{"compound": "CsLiTiF₆(112̄0) slab", "space_group": "#149", "system": "10.6 Å thick film", "method": "r2SCAN", "electron affinity χ [eV]": 4.29}
{"compound": "RbSb", "space_group": "P212121", "system": "(001) surface, 12.7 Å film", "method": "TM", "electron affinity χ [eV]": 1.29}
{"compound": "CdSnSb2", "space_group": "I-42d", "system": "(110) surface, 9.2 Å film", "method": "SCAN+rVV10", "electron affinity χ [eV]": 4.50}
{"compound": "Bi₂Sb₂S₃Te₃", "space_group": "#6", "system": "sheet, layer count 2", "method": "rVV10", "electron affinity χ [eV]": 4.94}
{"compound": "CdHgZnS3", "space_group": "P21", "system": "(100) surface, 12.0 Å film", "method": "r2SCAN", "electron affinity χ [eV]": 4.33}
{"compound": "C₃NH₅Br", "system": "I incorporated on the Br sublattice in a sheet, 25% I-doped", "method": "PBEsol+D3(BJ)", "remark": "doubtful", "electron affinity χ [eV]": 3.05}
{"compound": "elpasolite Rb₂NaCrF₆(110) slab", "system": "11.9 Å thick film", "method": "LDA", "electron affinity χ [eV]": 3.12}
{"compound": "Cd5SSe4", "space_group": "Immm", "system": "(100) surface, 3.9 Å film", "method": "PBEsol", "electron affinity χ [eV]": 4.07}
{"compound": "SnHg₃S₄(100) slab", "space_group": "#121", "system": "6.0 Å thick film", "method": "r2SCAN", "electron affinity χ [eV]": 4.06}
{"compound": "HgGa4P4Se", "space_group": "R3m", "system": "(11-20) surface, 3.9 Å film", "method": "HISS+SOC", "electron affinity χ [eV]": 3.81}
{"compound": "Sc₃Ga₂N₅(010) slab", "space_group": "#71", "system": "8.9 Å thick film", "method": "r2SCAN+D3(BJ)", "electron affinity χ [eV]": 2.92}
{"compound": "Bi₂Te₃", "space_group": "#62", "system": "sheet, 1 monolayer", "method": "LDA", "electron affinity χ [eV]": 4.46, "experiment": "Bi2Te3 (R-3m): electron affinity 5.2 eV"}
{"compound": "TlNiGaF₆(112̄0) slab", "space_group": "#149", "system": "7.8 Å thick film", "method": "r2SCAN+rVV10", "electron affinity χ [eV]": 4.17}
{"compound": "SiSn(001) slab", "space_group": "#199", "system": "d_slab = 3.6 Å, hydrogen termination", "method": "HSEsol", "electron affinity χ [eV]": 2.99}
{"compound": "Ge₃Se₄(010) slab", "space_group": "#12", "system": "7.4 Å thick film", "method": "r2SCAN+SOC", "electron affinity χ [eV]": 4.60}
{"compound": "Rb₂HOBr(010) slab", "space_group": "#11", "system": "11.0 Å thick film", "method": "r2SCAN", "electron affinity χ [eV]": 1.04}
{"compound": "CuI", "space_group": "P-3m1", "system": "sheet, 1 layer", "method": "HSE06+D3", "electron affinity χ [eV]": 2.27, "experiment": "CuI (F-43m): electron affinity 2.1 eV"}
{"compound": "YMoN₃(010) slab", "space_group": "#11", "system": "7.3 Å thick film", "method": "optB86b-vdW", "electron affinity χ [eV]": 3.12}
{"compound": "BiSeI", "space_group": "#11", "system": "sheet, layer count 2", "method": "r2SCAN+D3(BJ)", "electron affinity χ [eV]": 4.49, "experiment": "BiSeI (Pnma): electron affinity 4.1 eV (film, UPS ionisation energy minus the measured optical gap)"}
{"compound": "Mg₂CdZn₂S₅(100) slab", "space_group": "#119", "system": "5.9 Å thick film", "method": "PBEsol", "electron affinity χ [eV]": 3.65}
{"compound": "Sn₃S₅Se", "space_group": "#157", "system": "sheet, 1 monolayer", "method": "HISS", "remark": "doubtful", "electron affinity χ [eV]": 4.90}
{"compound": "Ag₃BrI₂(010) slab", "space_group": "#44", "system": "20.2 Å thick film", "method": "LDA", "electron affinity χ [eV]": 4.63}
{"compound": "W2Mo3S2Se8", "space_group": "Cm", "system": "sheet, 1 layer", "method": "HSE06+D3(BJ)", "electron affinity χ [eV]": 3.76}
{"compound": "CBiO₃", "system": "sheet", "method": "HISS", "electron affinity χ [eV]": 2.50}